Computed values

crystal, space group, case, experimental value, functional, remark, result
In5AlP6, Cm, "+3% strain along [001], no Poisson relaxation", -, RPBE, -, effective mass of electrons 0.07 mₑ
ordered W0.25Mo0.75Te2, Imm2, +1.5% shear deformation between [001] and [010], -, rev-vdW-DF2, -, nearest-neighbor distance averaged over all atoms 2.731 Å; minimum distance from Te to its nearest neighbors 2.729 Å; longest Te bond length in the first coordination shell 2.737 Å
chalcopyrite zinc tin arsenide, -, at 3 gigapascals, ZnSnAs2 (I-42d) at ambient pressure: band gap 0.7 eV, r2SCANh, -, calculated energy band gap 0.84 eV
δ-gallium oxide, -, at 5 gigapascals, Ga2O3 (C2/m) at ambient pressure: band gap 4.9 eV (bulk), DFT-PBE, -, calculated energy band gap 2.41 eV
alpha-iron, -, "+2.25% strain along [110], no Poisson relaxation", "unstrained Fe (bcc, Im-3m): ordered moment 2.2 μB (for Fe, 0 K, neutron diffraction)", DFT (LDA), -, DOS at EF 1.016 states/eV per atom; average electron speed at the Fermi level 4.176 10⁵ m/s; near-EF spin polarization 35.90 %; largest atomic spin magnetic moment 1.962 μ_B; stress along the uniaxial loading direction (positive for tension) 8.849 GPa
NbMo2CN2, P3m1, -, -, SevenNet-0 (machine-learned potential), -, bulk modulus B0 306 GPa
Li2SrTaNbO7, I4mm, -1% uniaxial strain along [001], -, DFT-PBEsol, -, V/N 11.7 Å³ per atom
ZrTiS3Se, P3m1, -, -, r2SCAN+D3(BJ), -, calculated energy band gap 0.27 eV
MnP-type platinum silicide, -, -, formation enthalpy -120 kJ/mol (298.15 K), revTPSS, -, formation energy -0.70 eV per atom
HfSi3C4, P3m1, -, -, GFN1-xTB (tight binding), doubtful, direction-averaged hole mass mh (harmonic mean) 3.569 mₑ
SnHfO3, R-3, -, -, rev-vdW-DF2, -, effective mass of electrons 0.97 mₑ
titanium nitride, P63/mmc, -, TiN (Fm-3m): volume 9.49 Å³/atom (diffraction), MACE-MPA-0 (machine-learned potential), -, V/N 9.4 Å³ per atom
4H-silicon carbide, P63mc, +1% (0001) biaxial strain, -, non-SCC DFTB (tight binding), -, elastic strain energy 3.321 meV per atom; mean in-plane stress σ∥ (positive = tensile) 4.836 GPa
Cs2PdI2F4, C2/m, +1% axial strain in the [010] direction, -, DFT-PBE, -, elastic strain energy 0.148 meV per atom; stress along the uniaxial loading direction (positive for tension) 0.214 GPa
PbZnSe2, -, "2D slab, isotropic in-plane strain of +4.5%", -, DFT-PBE, -, calculated minimum direct band gap 0.608 eV
ordered W0.5Mo0.5N, P3m1, at 4 gigapascals, -, DFT (r2SCAN), -, density of states within about 0.2 eV of the Fermi energy 0.306 states/eV per atom